## sodium thallium oxide NaTlO2 (R-3m), Cd-for-Tl substitution (Cd(Tl)), 1 out of 7
DFT-PBE results
total magnetic moment per cell: 1 μ_B
maximum site-projected spin moment: 0.137 μ_B

## strontium magnesium oxide SrMgO4 (P21/c)
DFT-r2SCAN results
ΔHf: -1.91 eV per atom

## HfNbV4 intermetallic (R-3m)
DFT-PBE results
remark: doubtful
average DOS within approximately ±0.4 eV of the Fermi level: 1.480 states/eV per atom

## Ag2P2TeS5 (Cm)
PET-OMat-S (machine-learned potential) results
ΔHf: -0.13 eV per atom

## scandium indium nitride Sc3In2N5 (Immm), (010) surface plane, 6.8 Å thick film
PET-MAD-S 1.6 (machine-learned potential) results
surface energy σ: 1.19 J m⁻²

## A15 Mo3Ga
DFT-PBE results
average DOS within approximately ±0.4 eV of the Fermi level: 0.461 states/eV per atom

## Zn2SeS (P-4m2)
MS2 results
remark: doubtful: it includes the strain energy of another functional's geometry
E_mix (ref. ZnS and ZnSe, both F-43m): 9.024 meV/atom

## lithium niobium bismuth oxide Li2NbBiO6 (R-3)
DFT-PBE results
length of lattice vector a: 5.266 angstrom
cell length c: 14.46 angstrom

## Sb2S3 (R-3m), I substituting for S (3-fold site), 1 in 21
r2SCAN+D3(BJ) results
remark: doubtful: it includes the strain energy of another functional's geometry
ΔE_sub: 0.39 eV

## Ge2BiSbTe5(010) surface (Cm), 6.1 Å thick film
DFT-PBE results
ionization potential: 4.54 eV

## Sc2In intermetallic, thin (10-10)-oriented layer, thickness ≈ 9 Å, Hf substituted for the outermost Sc
DFT-PBEsol results
calculated band gap: 0.00 eV

## lithium iron arsenide (P4/nmm)
DFT-PBEsol results
remark: doubtful
average volume per atom: 14.2 Å³ per atom
lab value: volume 14.94 Å³/atom (100 K, diffraction)